DFT results

DFT (r2SCAN) run on HfSnS4 in Cm finished: hole mass (harmonic mean over directions) = 1.389 m_e
Stillinger-Weber (force field) run on ordered ZnS0.75Se0.25 in P3m1, no. 156, +0.5% (0001) biaxial strain finished: energy relative to the unstrained cell = 0.393 meV/atom, mean in-plane stress, positive in tension = 0.613 GPa
BLYP run on BiSbS3, nanosheet, in-plane strain: +0.8%, biaxial finished: electron affinity = 4.84 eV
r2SCAN+rVV10 run on HfGeTe4 in Cmc21 finished: volume = 29.7 Å³/atom; vs experiment: volume 29.03 Å³/atom (290 K, diffraction)
hybrid DFT (HSE06) run on Sn4Se4TeS3, nanosheet, in the Zr4Se4TeS3 lattice finished: electron affinity = 4.99 eV
DFT (PBE) run on YSc4N5 in Immm, no. 71, -2% (100) biaxial strain finished: longest distance from Sc to its first shell of neighbours = 2.323 Å, strain normal to the (100) plane = 0.984 %
DFT (PBEsol) run on MnGa2O4 (manganese gallate) in Fd-3m, no. 227 finished: net magnetic moment = 0.00 μB/atom
non-SCC DFTB (tight binding) run on SiO2 (silica) in I-4, no. 82, +0.75% (110) biaxial strain finished: volume = 15.1 Å³/atom; vs experiment: unstrained SiO2 (P3221): volume 12.54 Å³/atom (diffraction)
DFT (PBE) run on ZnTe (zinc telluride), -2% (110) biaxial strain (remark: doubtful) finished: mean electronic relative permittivity = 9.022; vs experiment: unstrained ZnTe (sphalerite, F-43m): electronic permittivity 7.28
SCAN run on HfZrTa2O8 in Pm finished: density of states within about 0.4 eV of the Fermi level = 0.402 states/eV per atom
DFT (PBE) run on α-germanium telluride, at p = 1 GPa finished: volume = 27.1 Å³/atom; vs experiment: GeTe (Fm-3m) at ambient pressure: volume 27.27 Å³/atom (diffraction)
PET-OMat-S (machine-learned potential) run on orthorhombic perovskite potassium niobate, -2.25% (100) biaxial strain finished: volume = 13.3 Å³/atom; vs experiment: unstrained KNbO3 (Amm2): volume 12.94 Å³/atom (diffraction)